Task: estimate the LDA result for Ni3FeAg2O8 in R-3m.
Answer: net magnetization 0.04 μB/atom

Task: estimate the PBE result for ordered Hg0.5Zn0.5S in Cm (+1.6% biaxial strain in the (001) plane, other dimensions held).
Answer: directional harmonic mean hole mass ⟨1/mh*⟩⁻¹ 0.155 m_0, strain energy 4.448 meV atom⁻¹ and average of the two in-plane principal stresses (tension taken as positive) 1.956 GPa

Task: estimate the MACE-MPA-0+D3(BJ) (machine-learned potential) result for ordered GaTe0.5Se0.5 in P-3m1 (-2.4% uniaxial strain along [0001]) (remark: without LO-TO splitting).
Answer: ω_max(Γ) 274 cm-1

Q: What does BLYP give for V4CN3 in Cmmm (on the lattice of Nb4CN3)?
A: The DOS within ~0.2 eV of EF is 0.981 states/eV per atom.

Task: estimate the PBEsol result for dhcp Pd.
Answer: ΘD (elastic) 267.5 K
Experimentally, Pd (Fm-3m) has a Debye temperature of 275 K (from elastic constants, elastic constants extrapolated to 0 K).

Task: estimate the SevenNet-0 (machine-learned potential) result for VCoCa2O6 in P4/mmm (remark: without LO-TO splitting).
Answer: ω_max(Γ) 635 cm-1

Task: estimate the LDA (VWN) result for InScLa2O6 in P21/c.
Answer: calculated lowest direct band-gap energy E_dir 3.385 eV

Task: estimate the GFN1-xTB (tight binding) result for wurtzite InN in P63mc (-2.25% biaxial strain in the (0001) plane, other dimensions held).
Answer: strain energy 10.10 meV atom⁻¹ and average of the two in-plane principal stresses (tension taken as positive) -4.359 GPa

Q: What does PBEsol give for GaIn5As2P4 in P1?
A: The largest P–ligand distance in the first coordination shell is 2.565 angstrom.

Q: What does LDA give for ordered MnHf0.5Ti0.5O3 in R3 (+0.5% biaxial strain in the (0001) plane)?
A: The highest spin magnetic moment among all atomic sites is 4.068 μ_B, the strain energy is 0.377 meV atom⁻¹ and the average of the two in-plane principal stresses (tension taken as positive) is 1.403 GPa.

Task: estimate the LDA result for SnAl2PbO6 in P-3m1 (remark: doubtful: it includes the strain energy of another functional's geometry).
Answer: formation energy -2.24 eV/atom

Q: What does PBE give for cubic ScN?
A: The volume is 11.5 A^3/atom.
As measured, it has a volume of 11.46 Å³/atom (diffraction).

Task: estimate the MACE-MPA-0 (machine-learned potential) result for HgPbS2 in R-3m.
Answer: minimum optical phonon frequency ω_min at the Γ point (imaginary modes negative) 26.87 cm-1

Q: What does PBEsol give for 4H-Si in P63/mmc?
A: The elastic stiffness c33 is 201.9 GPa, the elastic stiffness c44 is 50.52 GPa, the ν (Hill average) is 0.234, the empirically estimated Vickers hardness is 9.183 GPa, the longitudinal acoustic velocity (polycrystalline average) is 8.674 km/s and the aggregate shear-wave velocity VS is 5.114 km/s.
In the lab, Si (Fd-3m) shows a longitudinal speed of sound of 9.1 km/s and a transverse speed of sound of 5.39 km/s (single crystal). In the lab, Si (cubic, Fd-3m) shows a Knoop hardness of 1150 kgf/mm² (298 K). In the lab, Si (diamond, Fd-3m) shows a Poisson's ratio of 0.22 (single crystal).

Q: What does EAM (force field) give for α-Zr in P63/mmc (+0.5% uniaxial strain along [0001])?
A: The volume is 23.4 A^3/atom.
Measurements on unstrained Zr (P63/mmc) find a volume of 23.28 Å³/atom (diffraction).

Task: estimate the PBE result for NbTiTa4C2N4 in P3m1.
Answer: calculated density 11.87 g cm⁻³, mean nearest-neighbour distance 2.218 angstrom, unit cell dimension a 2.984 angstrom, c-axis length 17.14 angstrom and mean Ti-site bond distance (CN = 6) 2.225 angstrom

Task: estimate the PBE result for ordered NbAs0.5P0.5 in Imm2 (+1% uniaxial strain along [100], other dimensions held).
Answer: mean nearest-neighbour distance 2.577 angstrom, d_min(As–first shell) 2.625 angstrom and largest As–ligand distance in the first coordination shell 2.637 angstrom

Task: estimate the rev-vdW-DF2 result for SnPtSe4 in P2/m (+0.5% biaxial strain in the (100) plane).
Answer: volume 23.3 A^3/atom

Q: What does PBEsol give for ordered Ba0.5Sr0.5TiO3 in I4mm (+4.5% uniaxial strain along [100], other dimensions held)?
A: The calculated lowest direct band-gap energy E_dir is 1.713 eV.
Experimentally, Ba0.5Sr0.5TiO3 (alloy, Pm-3m) has a smallest direct gap of 3.96 eV (film, optical transmittance).

Task: estimate the PBE+U result for ZnLu2EuO5 in I4/mcm.
Answer: volume 12.7 A^3/atom

Q: What does LDA give for LaTiSr2O6 in Fm-3m?
A: The volume is 14.5 A^3/atom.

Task: estimate the SCAN result for PdNi3Ge4 in Pm (-2.4% uniaxial strain along [100]).
Answer: DOS within ~0.2 eV of EF 0.318 states/eV per atom

Task: estimate the r2SCAN result for hcp Zn in P63/mmc (remark: without LO-TO splitting).
Answer: ω_max(Γ) 147 cm-1
In the lab, it shows a highest zone-centre phonon of 4.57 THz (hcp, 80 K, Γ3+ mode).

Task: estimate the PET-OMat-S (machine-learned potential) result for InAl2Ga3Sb6 in Cm (-1.6% uniaxial strain along [100]).
Answer: volume 24.7 A^3/atom

Task: estimate the PBE0@PBE result for ordered Mg0.125Cd0.125Zn0.75O in Cm.
Answer: calculated band gap Eg 3.27 eV

Q: What does PBEsol give for InZr2B in P63/mmc (+1.5% shear strain between [11-20] and [1-100])?
A: The DOS within ~0.2 eV of EF is 0.719 states/eV per atom, the strain energy is 0.847 meV atom⁻¹ and the τ is 0.926 GPa.

Q: What does PBE give for MgCd2Se3 in Cmc21 (on the lattice of MgCd2S3)?
A: The calculated band gap Eg is 1.60 eV.

Q: What does PBE give for cubic Laves phase Ir2La (+2.4% uniaxial strain along [110])?
A: The calculated density is 14.88 g cm⁻³, the mean nearest-neighbour distance is 2.876 angstrom, the d_min(Ir–first shell) is 2.727 angstrom, the largest Ir–ligand distance in the first coordination shell is 2.801 angstrom and the mean ε_trans is -0.736 %.

Task: estimate the PBE result for NbZrN2 in P4/mmm (-1.5% uniaxial strain along [100]).
Answer: c-axis length 4.522 angstrom, calculated density 7.742 g cm⁻³, mean nearest-neighbour distance 2.243 angstrom, d_min(Nb–first shell) 2.243 angstrom, largest Nb–ligand distance in the first coordination shell 2.261 angstrom and mean ε_trans 0.463 %

Q: What does optB86b-vdW give for a sheet of PbPS3 (on the lattice of SnPS3)?
A: The electron affinity (EA) is 4.11 eV.

Task: estimate the revPBE+SOC result for hcp La in P63/mmc (+3% biaxial strain in the (0001) plane) (remark: doubtful).
Answer: DOS within ~0.2 eV of EF 1.749 states/eV per atom

Task: estimate the SevenNet-l3i5 (machine-learned potential) result for Sb3AlAs4 in Pmm2 (remark: without LO-TO splitting).
Answer: ω_max(Γ) 270 cm-1